GGA-PBE predicts that KLaTi2O6 (Pmm2) has an a-axis lattice constant of 3.926 Å, a lattice parameter b of 7.856 Å, a unit-cell edge length c of 4.002 Å, a density of 4.974 g cm⁻³ and an average nearest-neighbour interatomic distance of 2.066 Å.
GGA-PBE predicts that a 2D sheet of molybdenum(IV) sulfide (-1.6% biaxial strain in its plane) has a computed bandgap of 1.9 eV.
optB88-vdW gives InGa4AsSb4 (R3m) (+1% biaxial strain in the (11-20) plane) a density of states N(E) averaged over approximately EF ± 0.2 eV of 0.052 states/eV per atom.
r²SCAN gives AlB2P2As (P3m1) (+2% biaxial strain in the (10-10) plane) a V/N of 15 Å^3/atom.
GGA-PBEsol gives ordered Ga0.8Al0.2As (Imm2) (-0.75% uniaxial strain along [100]) a directional harmonic mean hole mass ⟨1/mh*⟩⁻¹ of 0.100 m_0, an elastic strain energy of 0.453 meV atom⁻¹ and an axial stress under uniaxial loading (tensile positive) of -0.832 GPa.
PBE+D3 gives perovskite magnesium metagermanate (+3% uniaxial strain along [001], other dimensions held) a computed lowest direct bandgap of 2.217 eV. Measurements on unstrained MgGeO3 (Pbca) find an optical gap of 5.68 eV (polycrystal, 295 K, diffuse reflectance).
vdW-DF-cx predicts that LuScSi2O7 (C2) has a V/N of 12 Å^3/atom.
SevenNet-l3i5 (machine-learned potential) gives ordered Sn0.5Ge0.5 (P2) a V/N of 24 Å^3/atom.
PET-MAD-S 1.6 (machine-learned potential) predicts that cubic antiperovskite Sr3SnO has a V/N of 27 Å^3/atom.
GGA-PBEsol predicts that TiSiC2 (P3m1) (-0.8% biaxial strain in the (11-20) plane) has an a-axis lattice constant of 3.232 Å, a unit-cell edge length c of 5.012 Å, a density of 3.635 g cm⁻³, an average nearest-neighbour interatomic distance of 1.908 Å, a shortest bond length from C to its first coordination sphere of 1.878 Å and a longest C–neighbour distance in the first coordination sphere of 2.106 Å.
SevenNet-0 (machine-learned potential) predicts that K2PNO6 (Pm) has a V/N of 18 Å^3/atom.
PET-OMAD-S (machine-learned potential) gives Ga2Al4As3Sb3 (Cm) (+1.5% biaxial strain in the (100) plane) an elastic strain energy of 2.867 meV atom⁻¹ and an average in-plane normal stress (+ tensile, − compressive) of 1.176 GPa.
PET-OMAD-S+D3(BJ) (machine-learned potential) predicts that K4ZnP2 (C2221) (+4.5% biaxial strain in the (001) plane) has a V/N of 30 Å^3/atom. Experimentally, unstrained K4ZnP2 (R-3m) has a volume of 34.53 Å³/atom (diffraction).
r²SCAN predicts that BaSc2ZrO6 (P4/mmm) (remark: doubtful) has a directional harmonic mean hole mass ⟨1/mh*⟩⁻¹ of 1.013 m_0.
PET-OMat-S (machine-learned potential) predicts that Li4Ru3NiO8 (R-3m) (remark: without LO-TO splitting) has an ω_max(Γ) of 546 1/cm.
GGA-PBEsol gives TiPtSe2Te2 (P-3m1) (at 4 GPa) a computed bandgap of 0.0 eV.